Computed values

## In1 Lu1 [P4/mmm]
PET-MAD-S 1.6 (machine-learned potential) results
highest zone-centre vibration of the computed cell: 142.9 cm⁻¹

## Al1 Mg1 Pt2 [P4/mmm]
LDA results
lowest optical phonon at the zone centre (negative if imaginary): 87.83 cm⁻¹

## CdI2-type SiS2, +1.5% biaxial strain in the (0001) plane
HSE06+D3 results
calculated band gap: 2.3 eV

## Ba3 Cd2 Mg1 O6 [C2]
vdW-DF-cx results
remark: doubtful: it includes the strain energy of another functional's geometry
energy of formation: -2.2 eV/atom

## Sn3Si6C [Imm2]
PET-OMat-S (machine-learned potential) results
elastic Debye temperature: 375.6 K

## TiCr2SiC4 [P3m1]
WC results
remark: doubtful: the average over energy may be far from the value at the Fermi level itself, and can even change the other way
density of states within about 0.2 eV of the Fermi level: 0.383 states/eV per atom

## Si2 Ta1 V2 [P4/mbm]
PBEsol results
volume: 14 Å³/atom

## Au1 Pd1 Zn1 [Cm], -2.25% biaxial strain in the (001) plane
AM05 results
density of states within about 0.2 eV of the Fermi level: 0.246 states/eV per atom

## O9 Y1 Zr4 [P1], at 5 GPa
r²SCAN results
lowest optical phonon at the zone centre (negative if imaginary): 106.9 cm⁻¹

## Cs3Bi2Br9 [P-3m1], +3% biaxial strain in the (0001) plane
PBEsol results
energy relative to the unstrained cell: 3.661 meV/atom
mean in-plane stress, positive in tension: 0.469 GPa

## Ba1 Si16 Sr7 [Pm]
PBEsol results
energy of formation: -0.4 eV/atom

## Ga1 Hf1 Ir1 [F-43m]
r²SCAN results
energy of formation: -0.7 eV/atom

## Al1 S1 Si1 [R-3m]
HSE06 results
calculated band gap: 1.5 eV

## Bi2 O11 Ti4 [C2/m], -1% biaxial strain in the (001) plane
r²SCAN results
energy relative to the unstrained cell: 2.179 meV/atom
mean in-plane stress, positive in tension: -2.880 GPa

## Ra3BaO4 [Cmmm]
optPBE-vdW results
bulk modulus: 65 GPa

## Cl5 F1 Na2 Sn1 [Cm]
SG4 results
hole mass (harmonic mean over directions): 4.423 m_e

## PbBeZn2S4 [P3m1]
PBEsol results
energy of formation: -0.7 eV/atom

## As5 Ga3 In3 N1 [Pmm2]
PET-OMAD-S (machine-learned potential) results
energy of formation: -0.1 eV/atom

## Ge1 S5 Sn4 [I4]
r²SCAN results
energy of formation: -0.4 eV/atom

## SrCu2Sn2 [C2/m]
HSE06 results
lowest optical phonon at the zone centre (negative if imaginary): 92.99 cm⁻¹

## Be4 O1 Se3 [P-43m], -1% uniaxial strain along [110]
LDA results
static permittivity: 9

## InVO4-V, -1.5% biaxial strain in the (100) plane
r²SCAN results
lattice constant a: 4.805 Å
lattice constant b: 5.547 Å
lattice constant c: 4.868 Å
density: 5.886 g/cm³
mean distance to the nearest neighbour: 1.828 Å
shortest distance from In to its first shell of neighbours: 2.075 Å
measured: unstrained InVO4 (phase not stated): density 4.61 g/cm³ (crystalline phase)

## Ca1 O4 Sn1 Sr1 [Pmc2_1]
rigid-ion Morse (force field) results
transverse speed of sound in a polycrystal: 3.280 km/s
elastic Debye temperature: 450.8 K

## Y2C electride [R-3m]
HSE06 results
volume: 23 Å³/atom
measured: volume 22.71 Å³/atom (diffraction)

## InAlSSe [Pm]
r2SCAN+D3(BJ) results
lattice constant a: 6.606 Å
lattice constant b: 3.794 Å
lattice constant c: 8.497 Å
density: 4.096 g/cm³
mean distance to the nearest neighbour: 2.430 Å
β of the conventional cell: 105.7 °

## Al1 Pt1 Sr1 [P-62m]
PBEsol results
phonon-limited resistivity at 300 K: 50 μΩ cm

## Au1 Mo2 Pt1 [Cmmm]
HSE06 results
density of states within about 0.2 eV of the Fermi level: 0.698 states/eV per atom
mean Fermi velocity: 4.229 10⁵ m/s

## tetragonal rutile SnO2, +3.6% uniaxial strain along [001], other dimensions held
HSE06 results
calculated band gap: 2.3 eV
measured: unstrained SnO2 (rutile, P42/mnm): band gap 3.7 eV (0 K)

## LaGd2In [P4/mmm]
PBEsol+SOC results
remark: not the ground state
net moment: 3.6 μB/atom

## Mn1 O6 Pb2 Te1 [Fm-3m]
HSE12 results
remark: not the ground state
net moment: 0.5 μB/atom

## GaSF [R3m], at 8 GPa
HSE06+D3 results
calculated smallest direct gap: 4.987 eV

## C2 Ge1 Sn3 [Cm]
LDA results
volume: 19 Å³/atom